Computed values

| Formula | Space group | Case | Theory | Remark | Result | experiment |
|---|---|---|---|---|---|---|
| AlCuNi6(112) surface | P4/mmm | slab: large | DFT-r2SCAN | - | CH3 adsorption energy (r2SCAN) 0.24 eV | - |
| PrNi2Bi2 | P4/nmm | (100) surface, no spin | DFT-r2SCAN | - | E_vac − EF 3.93 eV | - |
| BaMg2P2O8 | I41/acd | - | r²SCAN+U | - | calculated minimum direct energy gap 6.58 eV | - |
| tetragonal CdCu2GeSe4 | - | - | r²SCAN+rVV10 | - | average volume per atom 22.8 A^3/atom | - |
| AlMn8NbHf2(01-12) surface | P3m1 | - | DFT-r2SCAN | - | γ_surf 2.13 J/m2 | - |
| Cu4Ni5 | I4/mmm | - | DFT-r2SCAN | the magnetic order is undecided | total magnetic moment per atom 0.29 μB per atom | - |
| HfTiSb | I4/mmm | (112) surface | DFT-r2SCAN | - | E_vac − EF 3.95 eV | - |
| Ba3BiCr4P8O32 | P1 | - | r²SCAN+U | - | enthalpy of formation -2.58 eV/atom | - |
| ZnNa2GeO4 | Pc | - | QSGW | - | QSGW direct band gap 7.48 eV | - |
| ZnCdGe2As4(102) surface | I-4 | - | DFT-r2SCAN | - | γ_surf 0.65 J/m2 | - |
| PtGe64 | R-3m | isolated Al impurity | DFT-r2SCAN | - | E_sol(Al) -0.30 eV; Al solution enthalpy at saturation 0.90 eV; Al solute misfit volume ΔV 1.4 Å³ | - |
| InLaO3 | Ibca | - | r²SCAN+rVV10 | - | average volume per atom 15.6 A^3/atom | InLaO3 (Pnma): volume 13.97 Å³/atom (295 K, diffraction) |
| NaLi2MnO4 | Pmn21 | neutral Mn vacancy | r²SCAN+U | - | M_tot(with vacancy) − M_tot(pristine) -3 Bohr magnetons | - |
| sinoite (Si2ON2) | - | F(O) | r²SCAN, against HSE06's band edges | - | depth of the donor charge transition level from the CBM 2.70 eV; deepest-level depth for F 2.70 eV; acceptor level above the VBM 3.90 eV | - |
| Cr12MnBa17S36(1-11) surface | P1 | - | DFT-r2SCAN | - | γ_surf 0.64 J/m2 | - |
| CaSrI4(100) surface | P2/m | - | r²SCAN+rVV10 | - | VBM depth below vacuum 7.02 eV | - |
| orthorhombic YLaO3 | Pnma | site: Y | r²SCAN+U, at the ground state's structure | - | estimated depth of the Ce³⁺ 5d level below the conduction band edge 0.83 eV | - |
| Hg2MgTe3 | Cc | temperature: 300, doping: 20 | a constant relaxation time in r²SCAN with spin-orbit coupling | - | Seebeck coefficient at 300 K and a hole concentration of 10²⁰ cm⁻³ in the constant relaxation time approximation 110 μV K⁻¹ | - |
| ilmenite-type TiCoO3 | - | - | r²SCAN+U | - | maximum local magnetic moment 2.59 Bohr magnetons; magnetization 0.00 T; energy of the lowest non-ferromagnetic order relative to the ferromagnetic state -3 meV per magnetic atom | ordered moment 3.08 μB (ilmenite, for Co, 1.5 K, neutron powder diffraction) |
| Ba3AgSn3 | Imm2 | - | r²SCAN+rVV10 | - | bulk modulus 34 GPa | - |
| Ni4Bi3LaO12 | P1 | - | r²SCAN+U+rVV10 | - | maximum local magnetic moment 1.65 Bohr magnetons; magnetization 0.00 T; energy of the lowest non-ferromagnetic order relative to the ferromagnetic state -70 meV per magnetic atom | - |
| CdSiP2 chalcopyrite | - | - | DFT-HSE06 | - | calculated minimum direct energy gap 2.02 eV; crystal density 3.96 g cm⁻³; formation energy ΔEcp relative to the most competing phases -102 meV per atom | smallest direct gap 2.75 eV (chalcopyrite, 300 K, electroreflectance), density 4 g/cm³ (chalcopyrite) |
| monoclinic NbAlO4 | C2/m | Si(Al) | r²SCAN, against HSE06's band edges | - | depth of the donor charge transition level from the CBM 0.68 eV; trap depth of the deepest defect level, relative to the nearest band edge 0.68 eV | - |
| Sn15SiO32(011) surface | Fmmm | - | DFT-r2SCAN | - | γ_surf 1.40 J/m2 | - |